First-principles data

RuPtAl2 (P4/mmm) was studied in optB88-vdW, where its volume equals 13.9 Å³ per atom.
Within DFT-PBEsol, Mn₂HgSeTe₂ (No. 8) (remark: not the ground state; without LO-TO splitting) is found to have a highest zone-center phonon frequency of 214 cm⁻¹.
Within DFT-r2SCAN, Sc₂AuZn (No. 123) is found to have a density of 7.747 g/cm³, a mean distance to the nearest neighbour of 2.905 Å, a lattice constant a of 4.720 Å, a lattice constant c of 3.389 Å and a mean distance from the Sc site to its 7 nearest neighbours of 2.905 Å.
Mg4LaY (F-43m) was studied in DFT-HSE06, where its formation energy equals -0.14 eV per atom.
Within HSEsol, YPt₃P (No. 99) (-2% isotropic strain within the (001) plane) is found to have a density of states within about 0.2 eV of the Fermi level of 0.282 states/eV per atom, an energy relative to the unstrained cell of 14.34 meV/atom and a mean in-plane stress, positive in tension of -7.037 GPa.
AuGeSb (P3m1) was studied in DFT-HSE06, where its volume equals 21.8 Å³ per atom.
Within rev-vdW-DF2, aluminum (Al) (No. 63) is found to have a volume of 17.8 Å³ per atom. Experiment gives Al (Fm-3m) a volume of 16.60 Å³/atom (diffraction).
Within DFT-HSE06, In₂AlN₃ (No. 36) is found to have a calculated band gap of 2.07 eV.
Within SOGGA, MgZrZn₂ (No. 123) is found to have a density of states within about 0.2 eV of the Fermi level of 0.515 states/eV per atom and a mean Fermi velocity of 5.132 10⁵ m/s.
Mg₂SnTe₃ (No. 164) was studied in PET-OMat-S (machine-learned potential), where its lowest optical phonon at the zone centre (negative if imaginary) equals 47.98 cm⁻¹.
Ge4Si3C (Pm) (-3.6% biaxial strain in the (100) plane) was studied in DFT-r2SCAN, where its lattice constant a equals 6.552 Å, its lattice constant b equals 3.597 Å, its lattice constant c equals 6.290 Å, its density equals 4.558 g/cm³, its mean distance to the nearest neighbour equals 2.163 Å and its shortest distance from Si to its first shell of neighbours equals 1.991 Å.
Cd₄SSeTe₂ (No. 160) was studied in DFT (LDA) (remark: doubtful: it includes the strain energy of another functional's geometry), where its formation energy equals -0.43 eV per atom.
FeIr₇ (No. 225) (pressurized to 20 GPa) was studied in BEEF-vdW (remark: not the ground state), where its spin polarisation near the Fermi level equals 21.81 % and its largest spin moment on one atom equals 2.866 μB.
Within PET-OMat-S (machine-learned potential), Al₅PN₂Sb₂ (No. 44) is found to have a volume of 18.6 Å³ per atom.
Ti6Zn4AlCd (C2/m) was studied in DFT-PBEsol, where its mean distance from Cd to its 12 nearest neighbours equals 2.821 Å and its mean distance from Al to its 12 nearest neighbours equals 2.799 Å.
Within DFT (LDA), NaMoO₂ (No. 166) is found to have a volume of 9.9 Å³ per atom.